{"formula": "InScN2", "sg": "P3m1", "xc": "GW (G0W0 from PBE)", "computed Eg^dir [eV]": 2.149}
{"formula": "Li2CuSb", "sg": "F-43m", "case": "+2% (001) biaxial strain", "xc": "DFT-PBEsol", "computed Eg^dir [eV]": 0.937}
{"formula": "WMoS4", "case": "sheet, +1% uniaxial strain in its plane, at right angles to a shortest lattice vector", "xc": "HSE06@PBE", "computed Eg^dir [eV]": 2.222}
{"formula": "ordered Hg0.5Zn0.5S", "sg": "R3m", "case": "under 6 GPa", "xc": "DFT-PBEsol", "computed Eg^dir [eV]": 0.395}
{"formula": "SiO2", "sg": "C2", "case": "-3% uniaxial strain along [010]", "xc": "PBE0", "computed Eg^dir [eV]": 8.325, "measured": "unstrained SiO2 (P42/mnm): optical gap 8.75 eV (single crystal, 290 K, optical absorption threshold)"}
{"formula": "anatase titanium(IV) oxide", "case": "+1.6% (100) biaxial strain", "xc": "GFN1-xTB (tight binding)", "computed Eg^dir [eV]": 1.727, "measured": "unstrained TiO2 (anatase, I41/amd): smallest direct gap 3.5 eV"}
{"formula": "O3-NaCoO2", "sg": "R-3m", "case": "+2.4% uniaxial strain along [1-100]", "xc": "hybrid DFT (HSE06)", "computed Eg^dir [eV]": 4.183}
{"formula": "Sc2Sb2Se3Te3", "sg": "Cm", "case": "under 4.5 GPa", "xc": "HSE03", "remark": "doubtful: the step to a band edge, which was taken from another method's bands, may not hold here", "computed Eg^dir [eV]": 0.545}
{"formula": "Zn2Sc3AlO8", "sg": "R-3m", "xc": "PBEsol+U", "computed Eg^dir [eV]": 3.438}
{"formula": "hexagonal gallium monosulfide", "xc": "GW (G0W0 from PBEsol)", "computed Eg^dir [eV]": 2.638, "measured": "smallest direct gap 3.05 eV"}
{"formula": "zinc gallium sulfide", "sg": "I-4", "case": "in the CdGa2S4 lattice", "xc": "PW91", "computed Eg^dir [eV]": 1.859}
{"formula": "Zn2HfSnO6", "sg": "R3", "xc": "AM05", "computed Eg^dir [eV]": 2.518}
{"formula": "ordered Mg0.5Zn0.5Se", "sg": "R3m", "case": "under 6 GPa", "xc": "DFT-PBEsol", "computed Eg^dir [eV]": 1.891}
{"formula": "Li2TaPO6", "sg": "R3", "xc": "HSE06+D3(BJ)", "computed Eg^dir [eV]": 5.497}
{"formula": "Cu2CdSnO4", "sg": "C2/m", "case": "-3.6% (100) biaxial strain, out-of-plane dimension fixed", "xc": "GLLB-SC", "computed Eg^dir [eV]": 1.802}
{"formula": "Zr3S2Se4", "sg": "P-3m1", "xc": "r²SCAN+D3(BJ)+SOC", "computed Eg^dir [eV]": 1.018}
{"formula": "AlBN2", "sg": "P3m1", "xc": "DFT-PBEsol", "computed Eg^dir [eV]": 4.780}
{"formula": "pseudobrookite magnesium dititanate", "case": "-1% (100) biaxial strain", "xc": "DFT (r2SCAN)", "computed Eg^dir [eV]": 3.298, "measured": "unstrained MgTi2O5 (pseudobrookite, Cmcm): band gap 3.4 eV"}
{"formula": "HfGeO4", "sg": "Cmmm", "xc": "r²SCAN+D3(BJ)", "computed Eg^dir [eV]": 2.294}
{"formula": "CuAlAsBr", "sg": "I212121", "case": "-1.6% (001) biaxial strain", "xc": "DFT (LDA)", "computed Eg^dir [eV]": 1.042}
{"formula": "BaSrZr2O6", "sg": "Amm2", "xc": "GW (G0W0 from PBE)", "computed Eg^dir [eV]": 5.048}
{"formula": "germanium(II) selenide", "sg": "Cmcm", "xc": "HSE06@PBE", "computed Eg^dir [eV]": 1.118, "measured": "GeSe (Pnma): smallest direct gap 1.15 eV (single crystal, room-temperature absorption)"}
{"formula": "Ca3NSb", "sg": "Pm-3m", "xc": "PBE0", "computed Eg^dir [eV]": 1.863}
{"formula": "indium(II) telluride", "sg": "P63/mmc", "xc": "PBE+D3(BJ)", "computed Eg^dir [eV]": 0.292, "measured": "InTe (P63/mmc): band gap 1.8 eV (film, 2 layers, scanning tunnelling spectroscopy)"}
{"formula": "BaPbZr2O6", "sg": "P4/mmm", "xc": "B3LYP", "computed Eg^dir [eV]": 5.196}
{"formula": "Mg2ZrGeO6", "sg": "R3", "xc": "hybrid DFT (HSE06)", "computed Eg^dir [eV]": 5.578}
{"formula": "CdHgZn2S4", "sg": "P3m1", "xc": "DFT-PBE", "computed Eg^dir [eV]": 0.682}
{"formula": "AgSbCl4", "sg": "C2/m", "case": "+3% (100) biaxial strain", "xc": "rVV10", "computed Eg^dir [eV]": 1.368}
{"formula": "Bi2InSbTe6", "case": "sheet, biaxial in-plane strain ε = +2%", "xc": "rSCAN", "computed Eg^dir [eV]": 1.002}
{"formula": "Li3BiTe4", "sg": "I-42m", "xc": "HSE06@PBE", "remark": "doubtful: the step to a band edge, which was taken from another method's bands, may not hold here", "computed Eg^dir [eV]": 0.843}
{"formula": "Pb2TiHfO6", "sg": "P4/mmm", "xc": "hybrid DFT (HSE06)", "computed Eg^dir [eV]": 3.599}
{"formula": "ordered In0.75Al0.25As", "sg": "Cm", "case": "-1.5% (001) biaxial strain", "xc": "HSE06@PBE", "computed Eg^dir [eV]": 0.900}